CsRbHfCl6 in F-43m was studied in r²SCAN (remark: doubtful), where its electron effective mass equals 2.01 m_0.
Within PBEsol+D3, Li2CaCd2Te4 in C2/m is found to have an electron effective mass of 0.18 m_0.
Ga1 Li2 Te4 Tl1 in I$\bar{4}$ was studied in r²SCAN+D3(BJ), where its electron effective mass equals 0.46 m_0.
Within revTPSS, MgSeO4 in I-4 is found to have an electron effective mass of 0.72 m_0.
CuAu-ordered copper indium sulfide in P$\bar{4}$m2 was studied in HSEsol, where its electron effective mass equals 0.14 m_0. Experimentally, CuInS2 (I-42d) has an electron mass of 0.16 m_e.
rock-salt cesium fluoride in Fm$\bar{3}$m ((001) plane strained biaxially by +2.25%, remaining dimensions unchanged) was studied in GGA-PBEsol, where its electron effective mass equals 0.41 m_0.
Within r²SCAN, CsRb5Au2Br4 in C2/m (remark: doubtful) is found to have an electron effective mass of 0.98 m_0.
Ca1 N2 Sn1 in I$\bar{4}$2d was studied in vdW-DF-cx, where its electron effective mass equals 0.24 m_0.
Within DFT-LDA, GaAlS3 in Cc is found to have an electron effective mass of 0.30 m_0.
Within r²SCAN, Ge3 N8 Si1 Sn2 in R3m is found to have an electron effective mass of 0.24 m_0.
Within optB88-vdW, Hg3Al3S3IBr2 in P31m is found to have an electron effective mass of 0.26 m_0.
Within GGA-PBEsol, Cd1 Ge1 In2 O6 in R3 is found to have an electron effective mass of 0.16 m_0.
Within r²SCAN, HgSiF6 in R-3 is found to have an electron effective mass of 0.68 m_0.
As1 Ga2 P1 S6 Se2 in P1 was studied in GGA-PBEsol, where its electron effective mass equals 0.72 m_0.
Within DFT-LDA, Ag1 Al1 Si1 Te4 in I$\bar{4}$ is found to have an electron effective mass of 0.39 m_0.
As1 Na1 Sn1 in R3m was studied in DFT-LDA (remark: doubtful: the gap is so narrow that the bands may be inverted), where its electron effective mass equals 0.26 m_0.
Within GGA-PBEsol, Br2 Cr1 H4 O2 in C2/m is found to have an electron effective mass of 1.36 m_0.
Within r²SCAN, Ba3 Na3 P2 Sb1 in P$\bar{6}$2m is found to have an electron effective mass of 0.37 m_0.
Br2 Cl4 Cs2 Te1 in I4/mmm was studied in HSE, where its electron effective mass equals 0.62 m_0.
Cu4Si2S4TeSe in Cm was studied in PBEsol+D3(BJ) (remark: doubtful), where its electron effective mass equals 0.30 m_0.
Within DFT-LDA, YAlN2 in P3m1 is found to have an electron effective mass of 0.25 m_0.
Within GGA-PBEsol, Ca2 Cl3 F1 in Pmn2$_1$ is found to have an electron effective mass of 0.90 m_0.
Within HLE16, Be1 Cd1 S1 Se1 in R3m is found to have an electron effective mass of 0.26 m_0.
Within LAK, ZrHgS2 in R-3m is found to have an electron effective mass of 0.43 m_0.